Calculated properties

| crystal | space group | case | functional | remark | result | expt. |
|---|---|---|---|---|---|---|
| Pd2AgSn | P4/mmm | - | WC | - | density of states within about 0.2 eV of the Fermi level 0.460 states/eV per atom | - |
| tantalum digermanide | I4/mmm | on the lattice of MoGe2 | r²SCAN | - | density of states within about 0.2 eV of the Fermi level 0.243 states/eV per atom; mean Fermi velocity 8.725 10⁵ m/s; Drude plasma energy (mean over directions) 6.055 eV; Drude plasma energy (in the basal plane) 6.489 eV; Drude plasma energy (along c) 5.077 eV; resistivity times mean free path, ρλ (mean over directions) 13.23 10⁻¹⁶ Ω m² | - |
| Li4In3Ga | P4/mmm | - | PBEsol | doubtful | density of states within about 0.2 eV of the Fermi level 0.279 states/eV per atom | - |
| Sc4AsTe3 | Cmmm | - | LDA | - | density of states within about 0.2 eV of the Fermi level 0.527 states/eV per atom | - |
| Ca2CuO3 | Immm | -1% uniaxial strain along [100] | MS2 | - | density of states within about 0.2 eV of the Fermi level 0.116 states/eV per atom | - |
| PtAg5 | Cmmm | - | AM05 | - | density of states within about 0.2 eV of the Fermi level 0.272 states/eV per atom | - |
| Pd2Au | Immm | - | r²SCAN | - | density of states within about 0.2 eV of the Fermi level 1.359 states/eV per atom; mean Fermi velocity 2.818 10⁵ m/s; Drude plasma energy (mean over directions) 6.112 eV; resistivity times mean free path, ρλ (mean over directions) 7.068 10⁻¹⁶ Ω m² | - |
| YAg2Al | P63/mmc | on the lattice of YPd2Al | WC | - | density of states within about 0.2 eV of the Fermi level 0.595 states/eV per atom | - |
| TlSiTe3 | P-31m | - | r2SCAN+SOC | - | density of states within about 0.2 eV of the Fermi level 0.283 states/eV per atom | - |
| La4Sc | R-3m | at 2 GPa | HSE06 | - | density of states within about 0.2 eV of the Fermi level 1.115 states/eV per atom | - |
| cubic perovskite BaMoO3 | Pm-3m | +1% uniaxial strain along [001], other dimensions held | OFR2 | - | density of states within about 0.2 eV of the Fermi level 0.386 states/eV per atom; energy relative to the unstrained cell 0.881 meV/atom; uniaxial stress, positive in tension 2.686 GPa | - |
| SrCuSb | P-6m2 | - | PBEsol | - | density of states within about 0.2 eV of the Fermi level 0.281 states/eV per atom; mean Fermi velocity 3.837 10⁵ m/s; shear modulus (Hill average) 33.61 GPa; Young's modulus (Hill average) 83.75 GPa; elastic constant C11 124.9 GPa; elastic constant C12 48.29 GPa | SrCuSb (P63/mmc): shear modulus 35 GPa (polycrystal, 99% dense, 295 K, sing-around ultrasonics), Young's modulus 85 GPa (polycrystal, 99% dense, 295 K, sing-around ultrasonics) |
| hcp metallic lead | - | - | HSE06 | - | density of states within about 0.2 eV of the Fermi level 0.475 states/eV per atom; mean Fermi velocity 13.31 10⁵ m/s | - |
| Au4SnIn | Cmmm | - | optB86b-vdW | - | density of states within about 0.2 eV of the Fermi level 0.338 states/eV per atom | - |
| cubic BaFeO3 | - | at 3 GPa | OFR2 | - | density of states within about 0.2 eV of the Fermi level 0.227 states/eV per atom; spin polarisation near the Fermi level -23.19 %; largest spin moment on one atom 2.841 μB | - |
| Eu2CdBi2 | Cmc21 | - | TASK | - | density of states within about 0.2 eV of the Fermi level 0.356 states/eV per atom; spin polarisation near the Fermi level 99.87 %; largest spin moment on one atom 6.633 μB | - |